HSE run on samarium gallium oxide Sm3GaO6 (Cmc2_1, orthorhombic) (remark: 4f levels left out) finished: calculated direct gap Eg^dir = 5.50 eV
HSE run on lanthanum oxyiodide (P4/nmm, tetragonal) finished: calculated direct gap Eg^dir = 4.58 eV; vs lab value: optical gap = 4.82 eV (powder, diffuse reflectance edge)